Measurements on unstrained Ca (Fm-3m) find a volume of 43.93 Å³/atom (298 K, diffraction). We ran DFT (PBEsol) on fcc Ca (Fm-3m) (-1.5% uniaxial strain along [111]) and found that its average volume per atom is 40.2 Å³/atom.

We ran DFT (PBEsol) on Na3As (P63/mmc) and found that its Voigt–Reuss–Hill shear modulus is 14.95 GPa, its E_Hill is 37.26 GPa, its C11 is 49.95 GPa, its C12 is 19.13 GPa, its C13 is 6.28 GPa and its C33 is 57.35 GPa.

When Mg₂SeTe (P3m1) is calculated with HSE06 hybrid DFT, the average volume per atom is 29.9 Å³/atom.

When TiZn₂Ga (P4/mmm) is calculated with r2SCAN meta-GGA, the lowest zone-center optical phonon frequency (negative if imaginary) is 145.9 cm^-1, the phonon contribution to the basal-plane electrical resistivity at room temperature is 9.716 micro-ohm cm, the c-axis ρ_e-ph at room temperature is 12.81 micro-ohm cm, the dimensionless electron–phonon coupling λ_el-ph is 0.183 and the mean free path l_e of conduction electrons at room temperature is 14.78 nm.